TPSS run on RbInTe2, (101) surface slab, ~8 Å thick finished: ionization potential = 4.62 eV
DFT-PBE run on ScTlSe2(11-20) (space group R-3m), 5.8 Å slab finished: ionization potential = 4.15 eV
DFT-PBE run on ordered CdSe0.2Te0.8(010) (space group R3m), 6.9 Å slab finished: ionization potential = 5.36 eV
DFT (r2SCAN) run on ordered Ba0.5Sr0.5O(11-20) (space group R-3m), 5.7 Å slab finished: ionization potential = 2.68 eV
DFT-PBE run on HfO2 (space group P42/nmc), (100) surface, 3.6 Å film finished: ionization potential = 6.05 eV
DFT-PBEsol run on ordered Mg0.5Zn0.5O(11-20) (space group P3m1), 8.2 Å slab finished: ionization potential = 5.76 eV
DFT-PBE run on tetragonal LiInO2(100), 4.3 Å slab finished: ionization potential = 5.55 eV
HSE06@PBE run on AgSO3F (space group C2/m), freestanding sheet, thickness of 2 layers finished: ionization potential = 8.09 eV
hybrid DFT (HSE06) run on paraguanajuatite (Bi2Se3), freestanding sheet, thickness of 3 layers finished: ionization potential = 5.83 eV
DFT-PBE run on baddeleyite TiO2(001), 7.4 Å slab finished: ionization potential = 7.76 eV [measured: TiO2 (P42/mnm): ionisation energy 7.57 eV (single crystal, (001) face, UPS work function plus XPS valence-band edge)]
DFT-PBEsol run on ordered PbS0.5Se0.5(100) (space group Pmn21), 4.3 Å slab finished: ionization potential = 4.85 eV
optB88-vdW run on thortveitite-type In2Ge2O7(110), 16.0 Å slab finished: ionization potential = 7.71 eV
DFT-PBE run on NaBiTe2(11-20) (space group R-3m), 6.8 Å slab finished: ionization potential = 4.50 eV
DFT (r2SCAN) run on ordered Hg0.5Zn0.5Te(11-20) (space group R3m), 6.7 Å slab finished: ionization potential = 5.29 eV
DFT (LDA) run on monoclinic ZrO2 (space group P21/c), (001) surface, 7.8 Å film finished: ionization potential = 7.44 eV
DFT-PBEsol run on ordered Hf0.5Zr0.5O2, (010) surface slab, ca. 10 Å thick, in the ordered crystal's own setting finished: ionization potential = 7.07 eV
hybrid DFT (HSE06) run on TiSnS4(110) (space group Imma), 7.6 Å slab finished: ionization potential = 6.73 eV
DFT (LDA) run on beta-Li2SO4 (space group P21/c), (001) surface, 7.9 Å film finished: ionization potential = 7.21 eV
DFT-PBE run on PbRuO4(100) (space group P-421m), 4.7 Å slab finished: ionization potential = 5.35 eV
PBE0@PBE run on greenockite (CdS), (11-20) facet, 6.3 Å slab finished: ionization potential = 7.13 eV [measured: CdS (P63mc): ionisation energy 7.21 eV]
DFT-PBE run on rock-salt NaBr(110) (space group Fm-3m), 10.6 Å slab finished: ionization potential = 5.94 eV
HSE06@PBE run on YIn2GaN4 (space group Cm), (010) surface, 3.6 Å film finished: ionization potential = 4.98 eV
HSE06@PBE run on CuPt-type In0.5Ga0.5P(11-20), 8.0 Å slab finished: ionization potential = 5.70 eV
LAK run on 1T-HfSe2 (space group P-3m1), sheet, 2 layers finished: ionization potential = 5.85 eV
DFT-PBE run on PbSnTe2(110) (space group P4/mmm), 13.0 Å slab finished: ionization potential = 4.29 eV
DFT-PBE run on CuBiTeSe(010) (space group Pmc21), 8.7 Å slab finished: ionization potential = 4.65 eV
revPBE+D3(BJ) run on PAsO4, F substituting for O (site 1 of 3) in a sheet, 1 in 16 (remark: doubtful) finished: ionization potential = 5.60 eV
DFT-PBE run on thortveitite-type Mg2As2O7(110), 10.3 Å slab finished: ionization potential = 7.64 eV
optB88-vdW run on Sn3S2Se4 (space group Cm), sheet, 2 layers (remark: doubtful) finished: ionization potential = 6.10 eV
DFT (LDA) run on KBiS2 (space group R-3m), (11-20) surface, 10.2 Å film finished: ionization potential = 4.58 eV
DFT-PBEsol run on PbI2, sheet finished: ionization potential = 6.32 eV
DFT-PBE run on Sc2InAlN4 (space group P3m1), (11-20) surface, 8.7 Å film finished: ionization potential = 4.39 eV